calcium monoaluminate (P2₁/m), (001)-plane biaxial strain: -0.8%
functional: DSH
calculated lowest direct bandgap: 8.758 eV

CuAl₂Se₃I (Cm), under 4 GPa
functional: DFT-LDA
remark: doubtful: the result may owe much to the strain of another method's geometry
calculated lowest direct bandgap: 1.294 eV

YTeH (P6̄m2)
functional: DFT (PBEsol)
calculated lowest direct bandgap: 1.381 eV

lithium aluminum ditelluride (I4̄2d)
functional: CAM-B3LYP
calculated lowest direct bandgap: 5.827 eV

AlIn₃N₂PAs (P1), uniaxial strain ∥ [001]: -2%
functional: optB88-vdW
remark: doubtful: the gap is so narrow that the bands may be crossed or inverted
calculated lowest direct bandgap: 0.232 eV

zincblende mercury(II) telluride, (001)-plane biaxial strain: -1.2%
functional: CAM-B3LYP
calculated lowest direct bandgap: 2.129 eV
strain energy: 2.184 meV/atom
mean in-plane stress σ∥ (positive = tensile): -0.699 GPa
measured: unstrained HgTe (zincblende, F-43m): band gap 0.0 eV (298 K, zero-gap, direct)

scandium sesquiselenide (R3̄c)
functional: MS2
calculated lowest direct bandgap: 1.618 eV
measured: Sc2Se3 (Fddd): band gap 2.13 eV

ordered In₀.₂₅Al₀.₇₅P₀.₇₅As₀.₂₅ (Pmm2), biaxially strained by +1.5% in the (001) plane, cell otherwise fixed
functional: DFT (PBEsol)
calculated lowest direct bandgap: 1.454 eV

WMoSe4 (R3m)
functional: GW (G0W0 from HSE06)
calculated lowest direct bandgap: 2.138 eV
measured: WMoSe4 (alloy, P63/mmc): smallest direct gap 1.6 eV (80 K, reflectance)

cubic zinc dioxide, (001)-plane biaxial strain: -3%
functional: DD-r²SCANH
calculated lowest direct bandgap: 5.888 eV

CsInBr2 (R-3m), +1.5% biaxial strain in the (0001) plane
functional: B1WC
calculated lowest direct bandgap: 3.736 eV
strain energy: 0.541 meV/atom
mean in-plane stress σ∥ (positive = tensile): 0.199 GPa

CdIn2S4 (I-42m)
functional: PBE0+SOC
calculated lowest direct bandgap: 3.002 eV
measured: CdIn2S4 (phase not stated): smallest direct gap 2.65 eV (77 K, photovoltaic effect)

Pd₂Cl₅F₃ (Cm)
functional: GW (G0W0 from r²SCAN)
remark: doubtful
calculated lowest direct bandgap: 1.381 eV

AuBiS₂ (R3̄m)
functional: QSGW
calculated lowest direct bandgap: 2.685 eV

ZnAl₄As₄S (R3m)
functional: AM05
calculated lowest direct bandgap: 1.411 eV

ordered In₀.₂₅Al₀.₇₅As (P4̄3m), uniaxial strain ∥ [001]: +0.8%
functional: hybrid DFT (HSE06)
calculated lowest direct bandgap: 2.181 eV

CaMgS₂ (R3̄m)
functional: GLLB-SC
calculated lowest direct bandgap: 5.904 eV

KB3S5 (P1), +1.2% uniaxial strain along [010]
functional: evGW0@r²SCAN
calculated lowest direct bandgap: 4.706 eV

ordered Pb₂CdSe₂.₅Te₀.₅ (P3̄m1), (0001)-plane biaxial strain: -0.75%
functional: DSH
calculated lowest direct bandgap: 0.777 eV

chalcopyrite CuBSe2 (I-42d), -4.5% uniaxial strain along [001]
functional: CAM-B3LYP
calculated lowest direct bandgap: 5.003 eV

Ba₂SrPbSe₄ (P2/m), (001)-plane biaxial strain: +0.75%
functional: GW (G0W0 from HSE06)
calculated lowest direct bandgap: 3.308 eV

magnesium orthostannate (P3̄m1)
functional: AM05
calculated lowest direct bandgap: 2.154 eV

Tl₄InBr₃I₂ (C2/m)
functional: rev-vdW-DF2
calculated lowest direct bandgap: 1.657 eV

TiSi3C4 (Amm2)
functional: hybrid DFT (HSE06)
calculated lowest direct bandgap: 2.587 eV

lanthanum orthoniobate (Cmc2₁)
functional: rev-vdW-DF2
calculated lowest direct bandgap: 3.215 eV
measured: LaNbO4 (monoclinic fergusonite, C2/c): band gap 4.35 eV (powder, UV-vis diffuse reflectance)

SnSi3 (P-3m1), at 3 GPa
functional: SCAN0
calculated lowest direct bandgap: 1.526 eV

half-Heusler TiIrAs
functional: mBEEF
calculated lowest direct bandgap: 0.887 eV

Ge₂BiSbSe₅ (Cm), uniaxial strain ∥ [100]: -0.5%
functional: hybrid DFT (HSE06)
calculated lowest direct bandgap: 0.549 eV
strain energy: 0.127 meV/atom
uniaxial stress (tension positive): -0.266 GPa

silver metaniobate (P4mm)
functional: WC
calculated lowest direct bandgap: 1.726 eV
measured: AgNbO3 (Pbcm): band gap 2.8 eV (polycrystal, UV-vis absorption)

BaAg2S2 (I41/amd)
functional: hybrid DFT (HSE06)
calculated lowest direct bandgap: 3.170 eV

K₂HfH₆ (P6̄2m), (0001)-plane biaxial strain: +1.5%
functional: BLYP
calculated lowest direct bandgap: 4.185 eV

CaBi₂SnO₆ (R3), uniaxial strain ∥ [112̄0]: +1%
functional: HSE12
remark: doubtful
calculated lowest direct bandgap: 4.839 eV
strain energy: -9.288 meV/atom
uniaxial stress (tension positive): -1.607 GPa